Simulation summary

[MACE-MPA-0 (machine-learned potential)] rhombohedral Ni2Te3 (No. 148): E_form = -0.24 eV/atom
[SOGGA] FePtSe (P-3m1) (remark: doubtful: it includes the strain energy of another functional's geometry): E_form = -0.01 eV/atom
[PET-OMat-S (machine-learned potential)] tetragonal CaAl2Se2S2 (No. 81): E_form = -1.27 eV/atom
[HSE06] Cu2ZnPbTe4 (Aem2) (remark: doubtful: it includes the strain energy of another functional's geometry): E_form = -0.25 eV/atom
[PET-MAD-S 1.6 (machine-learned potential)] Al5Ga3N4As4 (R3m): E_form = -0.52 eV/atom
[LDA] trigonal WMo2VSe8 (No. 156) (remark: doubtful: it includes the strain energy of another functional's geometry): E_form = -0.65 eV/atom
[MACE-MPA-0 (machine-learned potential)] Ti2WSn (Cmcm): E_form = -0.22 eV/atom
[MS-B86bl] orthorhombic Pt3Al (No. 65) (remark: doubtful: it includes the strain energy of another functional's geometry): E_form = -0.65 eV/atom [experiment: Pt3Al (P4/mbm): formation enthalpy = -280 kJ/mol (quoted from the de Boer 1988 and Pretorius 1991 compilations)]